At the optB86b-vdW level, AlH3 (R-3c) shows a volume of 8.3 Å³/atom. Measurements on AlH3 (Pnnm) find a volume of 9.52 Å³/atom (293 K, diffraction).